Simulation summary

| compound | space group | case | experimental value | functional | remark | result |
|---|---|---|---|---|---|---|
| VNiSi | F-43m | - | - | PET-OMat-S (machine-learned potential) | - | Hill-averaged shear modulus GH 72.48 GPa; aggregate Young's modulus Y (VRH) 188.6 GPa; second-order elastic constant C11 237.9 GPa; second-order elastic constant C12 118.4 GPa; second-order elastic constant C44 82.46 GPa |
| Pb6S5Se (1 0 0) surface | C2/m | 12.8 Å thick layer | - | GGA-PBE | - | specific surface energy 0.28 J/m^2 |
| Al2Ga2TeSeS2 | - | two-dimensional structure | - | DFT-LDA | - | calculated E_gap 1.19 eV |
| GeSiN2O | Cm | neutral V_O (next to 2 Si), 30-atom supercell, referenced to the pure elements | - | RPBE | doubtful: it includes the strain energy of another functional's geometry | E_form 4.97 eV |
| Pb2HfZrO6 | Imm2 | - | - | r2SCAN meta-GGA | - | electron effective mass m* 0.35 mₑ |
| AlGa2PAs2 | Imm2 | (100) surface, 8.0 Å film | - | GGA-PBE | - | calculated E_gap 1.16 eV |
| CoPdSi2 | P21 | - | - | GGA-PBE | - | a-axis length 4.640 angstrom; b 4.663 angstrom; unit-cell edge length c 4.654 angstrom; density 7.309 g/cm^3; average nearest-neighbour interatomic distance 2.400 angstrom; angle β between the conventional lattice vectors a and c 91.84 degrees |
| theta-Al2O3 | C2/m | - | volume 9.37 Å³/atom (diffraction) | MACE-MPA-0 (machine-learned potential) | - | mean atomic volume 9.7 Å³/atom |
| hcp Cu | P63/mmc | - | - | GGA-PBE | - | electronic density of states near the Fermi level (within about 0.2 eV) 0.327 states/eV per atom; ⟨vF⟩ 9.556 10⁵ m/s |
| MgAl2 | P-3m1 | (0001) surface, 21.5 Å film | - | SevenNet-l3i5 (machine-learned potential) | - | specific surface energy 0.82 J/m^2 |
| HfZrN2 | P4/mmm | (110) surface, 6.8 Å film | - | DFT-LDA | - | workfunction 2.44 eV |
| HfNbNO3 | P21 | (100) surface, 14.9 Å film | - | r2SCAN meta-GGA | - | E_vac − E_VBM 7.28 eV |
| CsAgF3 (1 0 0) surface | I4/mcm | 9.5 Å thick layer | - | r2SCAN meta-GGA | - | workfunction 6.42 eV |
| CsRb3Au7Sn2 | R3m | - | - | PET-OMat-S (machine-learned potential) | - | polycrystalline shear wave velocity 1.133 km/s; Debye characteristic temperature from elastic data 119.5 K |
| RuRh5 | C2/m | - | - | PET-OMat-S (machine-learned potential) | without LO-TO splitting | highest Γ-point phonon frequency 234 cm-1 |
| ordered GaTe0.5Se0.5 | P63mc | two-dimensional structure, 3-layer slab | - | PET-MAD-S 1.6+D3(BJ) (machine-learned potential) | - | cleavage energy Ecl 0.30 J/m^2 |
| CdSn5S6 | Pm | - | - | r²SCAN+rVV10 | - | calculated largest energy gap near the Fermi level 0.722 eV; calculated E_LUMO − E_HOMO 0.722 eV |
| Sc4Y2O9 | R3 | neutral Sc vacancy (5-fold site), 60-atom cell | - | r2SCAN meta-GGA | - | net magnetic moment of the simulation cell (spin only) 1 μ_B; largest local spin magnetic moment μ_spin 0.491 μ_B |
| ordered Ge0.5Si0.5O2 (1 1 0) surface | I41md | 6.5 Å thick layer | - | rigid-ion Morse (force field) | - | specific surface energy 1.87 J/m^2 |
| BaSrPI (11-20) surface | R3m | 9.2 Å thick layer | - | MACE-MPA-0 (machine-learned potential) | - | specific surface energy 0.54 J/m^2 |
| Cs2HF (11-20) surface | R-3m | 4.4 Å thick layer | - | HSE06@PBE | - | calculated E_gap 3.19 eV |
| Hg | P63/mmc | (11-20) surface, 21.1 Å film | - | GGA-PBEsol | doubtful | film thickness t from the outermost nuclear positions 19.38 angstrom |
| Fe5Ni (11-20) surface | R-3m | 7.8 Å thick layer | - | MACE-MPA-0 (machine-learned potential) | - | specific surface energy 0.63 J/m^2 |
| PTaC2 (11-20) surface | R3m | 9.1 Å thick layer | - | PET-OMAD-S (machine-learned potential) | doubtful: the cells may differ in a second way, such as a distortion that only some of them made, so their differences needn't come from the stated change | specific surface energy 1.77 J/m^2 |
| La3Al11 | C2/m | - | - | rev-vdW-DF2 | - | electronic density of states near the Fermi level (within about 0.4 eV) 0.350 states/eV per atom |
| Mo2SSe3 | P-1 | - | - | rev-vdW-DF2 | - | a-axis length 3.268 angstrom; b 5.657 angstrom; unit-cell edge length c 13.29 angstrom |
| Al2Cu | Cmcm | Ga_Al (next to 8 Al and 4 Cu), 1 of 24 replaced | - | r²SCAN+D4 | - | electronic density of states near the Fermi level (within about 0.4 eV) 0.318 states/eV per atom |
| MnFeNi (11-20) surface | P3m1 | 3.6 Å thick layer | - | GGA-PBEsol | doubtful | workfunction 4.56 eV |
| eta2-AlCu | - | neutral V_Cu (site 3 of 3), 30-atom host supercell | - | DFT-LDA | - | electronic density of states near the Fermi level (within about 0.4 eV) 0.202 states/eV per atom |
| ilmenite-type NiTiO3 | - | In_Ni, 1 of 8 replaced | - | GGA-PBEsol | not the ground state | a-axis length 5.032 angstrom; unit-cell edge length c 13.71 angstrom; avg. dopant–NN distance (6 neighbors) 2.142 angstrom; atomic volume change ΔΩ/Ω0 2.365 % |
| Ti4HfRuC2N4 | C2 | - | - | MACE-MPA-0 (machine-learned potential) | - | ΔHf -1.19 eV atom⁻¹ |
| In4TeSe2S | P3m1 | neutral V_Se (site 1 of 2), 32-atom host supercell | - | PBE+D3(BJ) | - | average outward breathing displacement of the defect's nearest neighbours -0.264 angstrom; max. displacement of host atoms 0.267 angstrom |